DFT results

We ran DFT (PBE) on SiGe7 [#156] and found that its volume is 23.5 Å³/atom.
When BeZnO2 [#122] is calculated with DFT (PBE) (remark: doubtful: it includes the strain energy of another functional's geometry), the formation energy is -2.01 eV/atom.
We ran rev-vdW-DF2 on AlB3N2As2 [Pmm2] and found that its formation energy is -0.04 eV/atom.
When Ti5CN4 [#12] ([001]–[010] shear strain: +2.25%) is calculated with r2SCAN meta-GGA, the mean distance to the nearest neighbour is 2.101 Å, the shortest distance from C to its first shell of neighbours is 2.096 Å and the longest distance from C to its first shell of neighbours is 2.127 Å.
When CrB-type CuZr is calculated with RPBE, the density of states within about 0.2 eV of the Fermi level is 1.000 states/eV per atom and the mean Fermi velocity is 2.277 10⁵ m/s.
We ran DFT (PBE) on clinopyroxene-type LiVO3 ([001] axis strained uniaxially by +3%) and found that its theoretical band gap is 3.05 eV. In experiments on unstrained LiVO3 (C2/c), the band gap is 3.1 eV (powder, 295 K, diffuse reflectance).
We ran DFT (PBEsol) on Hf3ZrO8 [#38] (+0.75% isotropic strain within the (010) plane) and found that its energy relative to the unstrained cell is 0.997 meV/atom and its mean in-plane stress, positive in tension is 2.233 GPa.
We ran PBE+U on Co2WReO8 [#3] (remark: doubtful) and found that its theoretical band gap is 0.00 eV.
When Ba2AsTaO6 [#225] is calculated with DFT-LDA, the Poisson's ratio (Hill average) is 0.286, the longitudinal speed of sound in a polycrystal is 6.023 km/s, the transverse speed of sound in a polycrystal is 3.298 km/s, the elastic Debye temperature is 457.1 K and the hole mass (harmonic mean over directions) is 0.325 m_e.
We ran DFT (PBEsol) on HfZrO4 [Pc] and found that its shortest distance from O to its first shell of neighbours is 2.030 Å and its longest distance from O to its first shell of neighbours is 2.242 Å.
We ran SevenNet-l3i5 (machine-learned potential) on Al3InP4 [#215] (-0.5% isotropic strain within the (001) plane) and found that its lowest optical phonon at the zone centre (negative if imaginary) is 100.1 cm⁻¹.
We ran DFT (PBEsol) on NiCu [#65] and found that its density of states at the Fermi level is 0.801 states/eV per atom, its mean Fermi velocity is 3.491 10⁵ m/s and its energy relative to the CuPt type structure is 53.65 meV/atom.
When MgHgSe2 [#160] (P = 4.5 GPa) is calculated with DFT (PBEsol), the theoretical smallest direct gap is 0.362 eV.
We ran DFT (PBE) on Sn2GeSi3N8 [Pm] (+2.25% shear strain between [010] and [100]) (remark: doubtful) and found that its hole mass (harmonic mean over directions) is 1.586 m_e.
When WMoSTe3 [#156] is calculated with rVV10 (remark: without LO-TO splitting), the highest zone-center phonon frequency is 375 cm-1.
We ran HSE06+D3(BJ) on a sheet of BiTeCl (remark: doubtful) and found that its electron affinity is 3.85 eV.
When CoAl [#8] (-1% isotropic strain within the (010) plane) is calculated with DFT (PBEsol), the volume is 11.7 Å³/atom.
We ran MACE-MPA-0 (machine-learned potential) on CdCu3SnSiO8 [#160] and found that its volume is 11.7 Å³/atom.
We ran DFT-LDA on AuSn4 [#68] ([001] axis strained uniaxially by +2.4%) and found that its longest distance from Au to its first shell of neighbours is 2.867 Å and its mean transverse strain is -0.759 %.
When VMoSe4 [#187] (at the lattice parameters of NbMoSe4) is calculated with PBE+D3(BJ), the mean distance to the nearest neighbour is 2.521 Å and the mean distance from the V site to its 6 nearest neighbours is 2.499 Å.
When Hf2TiWSi4 [#47] (P = 12 GPa) is calculated with DFT (PBE), the volume is 14.9 Å³/atom.
We ran MS2 on wurtzite GaP [P63mc] and found that its theoretical band gap is 1.78 eV. When GaP (wurtzite, P63mc) is measured, the band gap is 2.13 eV (nanostructure, 4 K).
We ran DFT (PBEsol) on SrCo2ZrO6 [P4/mmm] (at 12 GPa) and found that its lattice constant a is 3.591 Å, its lattice constant c is 7.397 Å, its density is 6.837 g/cm³ and its mean distance to the nearest neighbour is 1.955 Å.
We ran DFT (PBE) on PbTiSb2 [#160] (-3.6% strain along the [0001] axis, no transverse cell relaxation) and found that its energy relative to the unstrained cell is 5.561 meV/atom and its uniaxial stress, positive in tension is -1.202 GPa.
When cubic BSb is calculated with revPBE (remark: without LO-TO splitting), the highest zone-center phonon frequency is 578 cm-1.
We ran GFN1-xTB (tight binding) on In3Ga2P5 [#160] and found that its volume is 24.6 Å³/atom.
When Ti3NbN4 [#139] (+0.5% isotropic strain within the (110) plane) is calculated with DFT (PBE), the volume is 10.0 Å³/atom.
We ran AM05 on rock-salt MgS [Fm-3m] and found that its bulk modulus is 77 GPa. In experiments on it, the bulk modulus is 78.9 GPa.
We ran r2SCAN meta-GGA on Sn2SSe [#166] and found that its volume is 25.9 Å³/atom.
When SrCaGa2H2F8 [#139] is calculated with DFT (PBEsol), the volume is 13.3 Å³/atom.
We ran PBE0 on ScGaN2 [#166] (at the lattice parameters of ScInN2) and found that its theoretical smallest direct gap is 3.050 eV.
When Hf3VO8 [#47] is calculated with vdW-DF-cx, the largest spin moment on one atom is 1.065 μB.